formula & symmetry & experiment & theory & remark & result \\
\hline
tetragonal tribarium silicate (Ba$_{3}$SiO$_{5}$) & I4/mcm & volume = 16.62 Å³/atom (diffraction) & r2SCAN+D3(BJ) & - & V/N 16.5 Å³/atom \\
monoclinic indium sulphide (In$_{2}$S$_{3}$) & C2/m & In2S3 (beta, I41/amd): highest zone-centre phonon = 368 cm⁻¹ (300 K, Raman) & r2SCAN meta-GGA & without LO-TO splitting & highest-frequency Γ mode without LO–TO splitting 311 cm^-1 \\